First-principles data

PBEsol+D3 gives trigonal Te (P3221) (+1.6% uniaxial strain along [11-20]) a computed band gap Eg of 0.00 eV. In the lab, unstrained Te (P3121) shows a band gap of 0.33 eV.
GGA-PBEsol gives ClCsO3 (R3m) (in the RbO3Cl lattice) a computed band gap Eg of 4.97 eV.
HSE03 gives alpha-stannous sulfide (Pnma) (remark: doubtful: the k-points may have missed a band edge, or a crossing of bands) a computed band gap Eg of 1.24 eV. In experiments on it, the band gap is 1.07 eV.
GGA-PBE predicts that GeSi7C8 (P3m1) (+2% uniaxial strain along [0001]) has a computed band gap Eg of 1.93 eV.
HSE06@PBE predicts that NaMgHBr2 (Pmmm) (at 1 GPa) has a computed band gap Eg of 4.85 eV.
r²SCAN+D3(BJ) predicts that LiGd2ZnIn2 (P-6m2) has a computed band gap Eg of 0.00 eV.
GGA-PBE gives tetragonal Ruddlesden-Popper Hf2O7Sr3 (I4/mmm) (+1.2% uniaxial deformation along [110]) a computed band gap Eg of 3.61 eV.
GGA-PBE predicts that C7Ge (P-43m) ((001)-plane biaxial strain: +1%, cell clamped out of plane) has a computed band gap Eg of 2.17 eV.
SCAN predicts that ordered Hf0.25Zr0.75Se2 (P1) has a computed band gap Eg of 0.54 eV.
WC gives ThCr2Si2-type Ir2Si2Y (at 6 GPa) a computed band gap Eg of 0.00 eV. Measurements on Ir2Si2Y (P4/nmm) at ambient pressure find a band gap of 0 eV (a metal, no gap).
r²SCAN+rVV10 predicts that TiMo2NbS8 (P3m1) has a computed band gap Eg of 0.00 eV.
PBE+D3 gives AuKLi2O2 (P1) a computed band gap Eg of 2.28 eV.
HSE06@PBE predicts that BaCaZr2O6 (P4/mmm) (at 10 GPa) has a computed band gap Eg of 5.20 eV.
r²SCAN predicts that ordered Ta0.75Nb0.25 (Cmmm) has a computed band gap Eg of 0.00 eV.
HSEsol predicts that Ba2O6SnTi (Amm2) (+0.8% uniaxial deformation along [001]) has a computed band gap Eg of 3.69 eV.
r²SCAN gives O8Si3Zr (P2/m) a computed band gap Eg of 1.75 eV.